Computed values

## Cd2OSe (I-42d, tetragonal)
Boltzmann equation in the hybrid HSE06 results
fractional contribution of the wave-like channel to κph at T = 300 K (BTE, HSE06 force constants): 2.87 %
ratio of maximum to minimum directional lattice thermal conductivity at 300 K from the Boltzmann transport equation with HSE06: 1.08
lattice contribution to the thermal conductivity at 300 K, minimized over direction (Boltzmann equation, HSE06 hybrid functional): 3.98 W m-1 K-1
mean frequency-normalised phonon linewidth at 300 K from HSE06 Boltzmann transport: 1.66 %
κl,avg (HSE06, T = 300 K): 4.2 W m-1 K-1

## terbium orthoferrite (R3c, rhombohedral)
derived from displacements and Berry phases for the dielectric response (r²SCAN+U) results
average polar-mode frequency ⟨ω⟩: 254 cm-1

## Li5Ta3O10 (P-1)
r2SCAN results
heat of formation: -2.79 eV per atom

## TaHf3C4 (Pm-3m, cubic)
r2SCAN results
heat of formation: -1.00 eV per atom

## Nb2Zr (P6_3/mmc, hexagonal)
r²SCAN+D4 results
mean atomic volume: 19.9 A^3/atom

## Sc2O3 (Pna21)
r2SCAN results
remark: without LO-TO splitting
ω_max(Γ): 764 cm-1
measured: Sc2O3 (Ia-3): highest zone-centre phonon = 669 cm⁻¹ (powder, Raman)

## GaPON2 (Cm, monoclinic)
r2SCAN results
mean atomic volume: 12.5 A^3/atom

## Ru3Ti4 (I4/mmm, tetragonal)
r²SCAN, from the Fermi surface results
mean plasma frequency: 3.94 eV